When YScPt4Zn6 (No. 71) is calculated with PBEsol, the incompressibility is 144 GPa.
We ran LDA on In4NAs2Bi (No. 82) and found that its lowest zone-center optical phonon frequency (negative if imaginary) is 42.26 cm⁻¹.
When VWRhAg (Pmmm) is calculated with PBEsol, the transverse elastic wave velocity in the polycrystal is 2.872 km s⁻¹ and the Debye temperature from elastic constants is 392.9 K.
We ran MACE-MPA-0 (machine-learned potential) on Nb2Ta (No. 12) (ε_[100] = +0.5%, uniaxial) and found that its lowest zone-center optical phonon frequency (negative if imaginary) is 138.1 cm⁻¹.
We ran HSE06 on SrPtZn2 (No. 166) and found that its computed E_gap is 0.00 eV.
When LaInSeS (Pm) is calculated with HSE06, the computed E_g^dir is 1.440 eV.
We ran HSEsol on Ca2AlCoO5 (P1) (remark: not the ground state) and found that its largest on-site spin moment is 2.942 Bohr magnetons.
When damiaoite (PtIn2) (under +4.5% shear between [110] and [001]) is calculated with LDA, the D(E) averaged from about 0.2 eV below to about 0.2 eV above E_F is 0.372 states/eV per atom, the ⟨v_F⟩ is 11.38 10⁵ m/s, the ΔE vs. the undeformed cell is 3.975 meV/atom and the τ is 1.442 GPa.
When HfTaIn4 (No. 123) is calculated with rev-vdW-DF2, the C33 is 189.4 GPa, the C44 is 34.02 GPa and the ν_VRH is 0.320.
When NiSiO3 (nickel metasilicate) (No. 148) (ε_[0001] = -2.25%, uniaxial) is calculated with SCAN, the magnetic moment is 0.40 μ_B/atom.
When LaCoPoO6 (No. 149) (+3% (0001) biaxial strain) is calculated with PET-MAD-S 1.6 (machine-learned potential), the ΔE vs. the undeformed cell is 19.82 meV/atom and the mean in-plane stress (negative in compression) is 7.489 GPa.
We ran r²SCAN+rVV10 on ordered GeI1.25Br0.75 (No. 8) and found that its formation energy per atom is -0.64 eV per atom.
We ran r2SCAN on TiRu2Ge (No. 123) and found that its lowest zone-center optical phonon frequency (negative if imaginary) is 153.2 cm⁻¹, its directionally averaged linear coefficient of thermal expansion (CTE) at 300 K is 7.527 ×10⁻⁶ K⁻¹ and its mean Gruneisen parameter ⟨γ⟩ (300 K) is 2.004.
When B4PAs2Sb (Pmm2) (+1% biaxial strain in the (100) plane, other dimensions held) is calculated with PBEsol, the ΔE vs. the undeformed cell is 3.033 meV/atom and the mean in-plane stress (negative in compression) is 3.458 GPa.
We ran PET-OMat-S (machine-learned potential) on Ag2CdSnTe4 (No. 121) and found that its C44 is 17.89 GPa, its ν_VRH is 0.351, its aggregate compressional wave velocity V_P is 3.019 km s⁻¹, its transverse elastic wave velocity in the polycrystal is 1.445 km s⁻¹ and its Debye temperature from elastic constants is 148.0 K.
When Hf2SnSSe5 (No. 156) (ε_[11-20] = +1.6%, uniaxial) is calculated with HSE06+D3(BJ), the computed E_gap is 1.00 eV.
When Pt6SnSb (Fm-3m) is calculated with RPA@r²SCAN, the formation energy per atom is -0.29 eV per atom.
We ran HSEsol on Nb6IrSn (No. 200) and found that its volume per atom is 17.2 Å³ per atom.
When ordered Ga0.8In0.2 (No. 12) is calculated with PBEsol, the average nearest-neighbor distance at the 12-coordinate In site is 3.173 Å.
When KNa2ZnH5 (No. 71) (-1% (001) biaxial strain) is calculated with r2SCAN, the computed E_g^dir is 2.285 eV.
We ran HSE06 on Ta2MoZn (No. 123) and found that its D(E) averaged from about 0.2 eV below to about 0.2 eV above E_F is 0.251 states/eV per atom.
We ran r2SCAN on BaMgAu2Zn2 (No. 164) (in the unit cell of BaMgAu2Al2) and found that its mean nearest-neighbour (NN) spacing is 2.829 Å and its average nearest-neighbor distance at the 7-coordinate Zn site is 2.780 Å.
When SrS2 (strontium disulfide) (No. 140) is calculated with TPSS, the computed E_gap is 1.53 eV. Experimentally, SrS2 (C2/c) has a band gap of 2.47 eV (nanostructure, diffuse reflectance).
When CuSnBi (No. 186) is calculated with vdW-DF3-opt2, the D(E) averaged from about 0.2 eV below to about 0.2 eV above E_F is 0.432 states/eV per atom.
We ran BEEF-vdW on SrSiSO6 (P312) and found that its volume per atom is 11.4 Å³ per atom.
We ran BEEF-vdW on Mg2LaHgP3 (No. 194) (remark: doubtful: the smearing may have much effect on the result; without LO-TO splitting) and found that its highest-frequency Γ mode without LO–TO splitting is 372 cm⁻¹.
We ran PET-OMAD-S (machine-learned potential) on In2Al3As4Bi (No. 160) and found that its lowest zone-center optical phonon frequency (negative if imaginary) is 28.51 cm⁻¹, its mean κ_lat (T = 300 K) is 6.517 W/mK, its lattice thermal conductivity κ_⊥ (normal to c) at 300 K is 8.250 W/mK, its κ_L,c(300 K) is 3.049 W/mK and its direction-averaged lattice contribution to the thermal conductivity at 300 K with every element isotopically pure is 6.519 W/mK.
When Cs2RbAlF6 (R-3) (on the lattice of Cs2RbRhF6) is calculated with PBEsol, the lowest zone-center optical phonon frequency (negative if imaginary) is 33.21 cm⁻¹, the one-third of the trace of the high-frequency dielectric tensor is 2.224, the zero-frequency electronic refractive index (directional average) is 1.491 and the extraordinary minus ordinary refractive index is 0.001.
When BaLa2SnO6 (No. 146) is calculated with MACE-MPA-0 (machine-learned potential), the incompressibility is 96 GPa.
We ran SevenNet-0+D3(BJ) (machine-learned potential) on Sr2CAs2ClBr (No. 8) (ε_[010] = -0.5%, uniaxial) (remark: doubtful: it relaxed to a cell whose proportions differ from the given one's by over 8%; without LO-TO splitting) and found that its highest-frequency Γ mode without LO–TO splitting is 1057 cm⁻¹.
When Be2Al2Si2P5N (No. 1) is calculated with HSE06 (remark: doubtful: it includes the strain energy of another functional's geometry), the formation energy per atom is -0.50 eV per atom.
We ran HSE06 on GdFe2Si2 (No. 139) (remark: doubtful) and found that its magnetic moment is 1.26 μ_B/atom.